Calculated properties

| formula | symmetry | case | theory | remark | result | measured |
|---|---|---|---|---|---|---|
| Co2Mg | Fd-3m | - | MACE-MPA-0 (machine-learned potential) | - | shear modulus (Hill average) 57.08 GPa; Young's modulus (Hill average) 149.1 GPa; elastic constant C11 189.2 GPa; elastic constant C12 97.61 GPa; elastic constant C44 66.13 GPa; Poisson's ratio (Hill average) 0.306 | - |
| Ca3PbSn2O9 | P-3m1 | - | optPBE-vdW | - | mean electron mass 0.17 electron masses | - |
| alpha-WO3 | P4/nmm | - | TPSS | - | volume 14.2 Å³ per atom | volume 13.83 Å³/atom (diffraction) |
| Zr3Hf3Ge2Si | P-62m | - | PBEsol | - | density of states within about 0.2 eV of the Fermi level 0.581 states/eV per atom | - |
| Cu3LaO4 | Pm-3n | pressurized to 4 GPa | HSE06 | - | density of states within about 0.4 eV of the Fermi level 0.302 states/eV per atom | - |
| Co4MnTiSi2 | P4/nmm | - | AM05 | doubtful: it includes the strain energy of another functional's geometry | energy of formation -0.62 eV per atom | - |
| PtAg2Ti | P4/mmm | - | PBEsol | - | energy of formation -0.15 eV per atom | - |
| HfCu2SSe2 | C2/m | -1.2% [010] uniaxial strain | BEEF-vdW | - | volume 20.9 Å³ per atom | - |
| PtSi2 | Pnnm | - | r²SCAN | - | volume 16.0 Å³ per atom | - |
| W3NbSe8 | Pmm2 | - | HSE06+D3(BJ) | - | density of states within about 0.4 eV of the Fermi level 0.183 states/eV per atom | - |
| Ti3HfO8 | Cm | (100) biaxial strain, ε = -2% | r²SCAN | - | energy relative to the unstrained cell 9.121 meV/atom; mean in-plane stress, positive in tension -5.859 GPa | - |
| PbSc4Te3 | Pm-3m | - | GAM | - | volume 26.7 Å³ per atom | - |
| TaZrSTe3 | P3m1 | - | LDA | doubtful: it includes the strain energy of another functional's geometry | energy of formation -0.74 eV per atom | - |
| SnZrHfSe6 | P312 | - | r²SCAN | - | theoretical band gap 0.19 eV | - |
| UPd5Al2 | I4/mmm | +1.5% biaxial strain in the (110) plane | PBEsol | - | net moment 0.27 μB per atom | - |
| Pt5S8Se2 | P-3m1 | +3% [1-100] uniaxial strain | r²SCAN+rVV10 | - | theoretical smallest direct gap 0.829 eV | - |
| Al5GaP5As | P3m1 | (0001) biaxial strain, ε = -1.2% | PBEsol | - | hole mass (harmonic mean over directions) 0.366 m_e; energy relative to the unstrained cell 3.565 meV/atom; mean in-plane stress, positive in tension -2.277 GPa | - |
| FeSc4 | I4/m | - | TASK | - | density of states within about 0.2 eV of the Fermi level 0.719 states/eV per atom | - |
| CuCaAs | P6_3/mmc | - | HSE06 | - | theoretical smallest direct gap 1.208 eV | - |
| ZrPdSi | Pnma | +4.5% biaxial strain in the (001) plane, other dimensions held | PBEsol | - | energy relative to the unstrained cell 72.58 meV/atom; mean in-plane stress, positive in tension 14.41 GPa | - |
| C18H12CuS12 | P-1 | - | optB86b-vdW | doubtful: it includes the strain energy of another functional's geometry | energy of formation 0.05 eV per atom | - |
| Al2Cu4Ni | I4mm | - | MACE-MPA-0 (machine-learned potential) | - | lowest optical phonon at the zone centre (negative if imaginary) 103.2 cm⁻¹ | - |
| Ga5RuU | P4/mmm | - | PBEsol+SOC | not the ground state; doubtful | net moment 0.10 μB per atom | - |
| CaIn2I4 | C2/m | - | LDA | - | mean electron mass 0.63 electron masses | - |
| GaMn3Zr2 | R-3m | pressurized to 5 GPa | SCAN | - | density of states within about 0.2 eV of the Fermi level 0.801 states/eV per atom | - |
| TaPb2LaO6 | I4/m | - | PBEsol | - | volume 15.1 Å³ per atom | - |
| InAg2Ni2Pd | P3m1 | - | PBEsol | - | density 10.45 g/cm³; mean distance to the nearest neighbour 2.630 Å; lattice constant a 4.325 Å; lattice constant c 5.436 Å; mean distance from the Ag site to its 14 nearest neighbours 2.860 Å | - |
| Co4La2SiGeN2 | Amm2 | FM spin arrangement | PBEsol | - | density of states within about 0.4 eV of the Fermi level 0.798 states/eV per atom; spin polarisation near the Fermi level 6.15 %; largest spin moment on one atom 0.322 μB | - |
| Ni3Pt2Fe3Mn2 | P4/mmm | - | PBEsol | not the ground state | net moment 1.77 μB per atom | - |
| Al7Ni2Co3Pt2 | P2/m | [010], [100] shear strain component = +1.5% | vdW-DF2 | doubtful | energy relative to the unstrained cell 0.803 meV/atom; shear stress 1.298 GPa | - |
| Lu2CCl2 | R-3m | at 1 GPa | HSE06+D3 | - | lattice constant a 3.590 Å; lattice constant c 27.00 Å; density 7.153 g/cm³; mean distance to the nearest neighbour 2.543 Å; shortest distance from Cl to its first shell of neighbours 2.694 Å; longest distance from Cl to its first shell of neighbours 2.694 Å | Lu2CCl2 (3-layer polytype, R-3m) at ambient pressure: a = 3.602, c = 27.16 Å (X-ray diffraction) |
| AlMg2Si2 | Immm | -1.6% [010] uniaxial strain | optB88-vdW | - | density of states within about 0.2 eV of the Fermi level 0.344 states/eV per atom | - |